Simulation summary

SmK3As2S8 in C2/c, no. 15
functional: r²SCAN0
lattice constant a: 10.442 Å
lattice constant b: 19.007 Å
lattice constant c: 8.909 Å
cell angle β: 117.20 degrees

rutile-type cobalt fluoride
functional: B3LYP
lattice constant a: 4.744 Å
lattice constant c: 3.210 Å
observed: a = 4.695, c = 3.18 Å (rutile)

fangite (Tl3AsS4)
functional: HSE06 hybrid DFT
lattice constant a: 9.223 Å
lattice constant b: 11.137 Å
lattice constant c: 9.307 Å
observed: a = 8.894, b = 10.855, c = 9.079 Å (diffraction, on the paper's own axes)

rock-salt CsH in Fm-3m
functional: DFT-LDA
lattice constant a: 6.096 Å
observed: a = 6.38 Å (NaCl type (B1))

lanthanum tetraboride in P4/mbm, no. 127
functional: r²SCANh
lattice constant a: 7.314 Å
lattice constant c: 4.185 Å
observed: a = 7.3, c = 4.17 Å (ThB4 type)

ScGdS3 in Pnma, no. 62
functional: DFT (PBEsol)
lattice constant a: 7.010 Å
lattice constant b: 9.382 Å
observed: a = 7.036, b = 9.457, c = 6.383 Å (diffraction, on the paper's own axes)

cubic silicon diarsenide
functional: r²SCAN-L
lattice constant a: 6.083 Å
observed: a = 6.023 Å (diffraction)

potassium hydroxide in P21/c, no. 14
functional: BEEF-vdW
lattice constant a: 6.307 Å
lattice constant b: 4.081 Å
lattice constant c: 8.152 Å
cell angle β: 115.11 degrees
observed: a = 5.947 Å (77 K, neutron powder diffraction, on the paper's own axes)

orthorhombic Ag8GeS6
functional: LAK
lattice constant a: 15.609 Å
lattice constant b: 7.750 Å
lattice constant c: 10.905 Å
observed: a = 15.147, b = 7.47, c = 10.585 Å (298 K, powder XRD, on the paper's own axes)

thorium oxysulfide in P4/nmm, no. 129
functional: r²SCAN+rVV10
lattice constant a: 3.967 Å
lattice constant c: 6.745 Å
observed: a = 3.958, c = 6.747 Å (100 K, diffraction)

LiZnPO4 in Cc
functional: r²SCAN+D4
lattice constant a: 17.171 Å
lattice constant b: 9.687 Å
lattice constant c: 16.977 Å
cell angle β: 111.11 degrees

ZnNa2Ge2Se6 in I4/mcm, no. 140
functional: revPBE
lattice constant a: 8.189 Å
lattice constant c: 19.303 Å
observed: a = 7.757, c = 18.734 Å (293 K, diffraction)

SnVFe2 in Fm-3m, no. 225
functional: r²SCAN+D3
lattice constant a: 6.003 Å
observed: a = 5.959 Å (diffraction)

Ba3NiSb2O9 in P63mc
functional: DFT-LDA
lattice constant a: 5.710 Å
lattice constant c: 14.155 Å
observed: a = 5.837, c = 14.392 Å (diffraction)

LaCOB in Cm, no. 8
functional: PBE+D3
lattice constant a: 8.141 Å
lattice constant b: 16.069 Å
lattice constant c: 3.624 Å
cell angle β: 101.35 degrees
observed: a = 8.166, b = 16.076, c = 3.631 Å (295 K, powder XRD, on the paper's own axes)

SrHI3O9 in P21/c, no. 14
functional: BLYP
remark: it relaxed far from the starting structure
lattice constant a: 7.412 Å
lattice constant b: 16.935 Å
lattice constant c: 7.709 Å
cell angle β: 91.54 degrees

monoclinic lanthanum orthophosphate
functional: r2SCAN meta-GGA
lattice constant a: 6.505 Å
lattice constant b: 7.095 Å
lattice constant c: 8.292 Å
cell angle β: 126.41 degrees
observed: a = 6.839, b = 7.075, c = 6.508 Å (monazite, P21/n setting, powder XRD, on the paper's own axes)

argyrodite-type Ag7AsS6
functional: r2SCAN meta-GGA
lattice constant a: 10.510 Å
observed: a = 10.475 Å (diffraction)

Ir2Gd in Fd-3m, no. 227
functional: vdW-DF2
lattice constant a: 7.819 Å
observed: a = 7.55 Å (C15 Cu2Mg type)

hcp ruthenium metal in P63/mmc, no. 194
functional: DFT (PBE)
lattice constant a: 2.722 Å
lattice constant c: 4.291 Å
observed: a = 2.705, c = 4.281 Å (hcp (A3), 293 K)

lacunar spinel V4GaSe8 in F-43m, no. 216
functional: DFT (PBEsol)
lattice constant a: 10.049 Å
observed: a = 10.141 Å (cubic lacunar spinel, powder, 300 K, x-ray diffraction)

Ba3Cr2O8 in R-3m
functional: DFT (PBEsol)
lattice constant a: 5.684 Å
lattice constant c: 21.211 Å
observed: a = 5.742, c = 21.387 Å (rhombohedral R-3m, hexagonal axes, 300 K, hexagonal setting, powder neutron diffraction)

Nb2Tl4S11 in P-1, no. 2
functional: PBE0
lattice constant a: 8.197 Å
lattice constant b: 9.194 Å
lattice constant c: 13.342 Å
cell angle α: 72.11 degrees
cell angle β: 88.76 degrees
cell angle γ: 84.45 degrees

Au2Y in I4/mmm, no. 139
functional: BLYP
lattice constant a: 3.849 Å
lattice constant c: 9.181 Å
observed: a = 3.691, c = 8.959 Å (MoSi2 type)

LaCuOSe in P4/nmm
functional: r²SCANh
lattice constant a: 4.057 Å
lattice constant c: 8.821 Å
observed: a = 4.067, c = 8.801 Å

Fe2P-type Pt2Ge
functional: HSE06 hybrid DFT
lattice constant a: 6.581 Å
lattice constant c: 3.674 Å
observed: a = 6.68, c = 3.53 Å (Fe2P type)

AlB2-type hafnium diboride
functional: r²SCANh
lattice constant a: 3.133 Å
lattice constant c: 3.479 Å
observed: a = 3.142, c = 3.476 Å

marcasite-type ruthenium diantimonide
functional: DFT (PBE)
lattice constant a: 6.023 Å
lattice constant b: 6.748 Å
observed: a = 5.951, b = 6.674, c = 3.179 Å (X-ray diffraction, on the paper's own axes)

Pb2Nb2O15Se4 in C2/c, no. 15
functional: revPBE
lattice constant a: 27.175 Å
lattice constant b: 7.382 Å
lattice constant c: 8.043 Å
cell angle β: 94.36 degrees

GaNb4S8 in F-43m
functional: r²SCAN+D4
lattice constant a: 9.995 Å
observed: a = 9.985 Å (293 K, diffraction)

AlB2-type ScB2 in P6/mmm
functional: RPBE
lattice constant a: 3.162 Å
lattice constant c: 3.552 Å
observed: a = 3.146, c = 3.517 Å (AlB2 type)

Cs2Hg3I8 in Cm
functional: MS2
lattice constant a: 7.511 Å
lattice constant b: 22.331 Å
lattice constant c: 7.943 Å
cell angle β: 109.48 degrees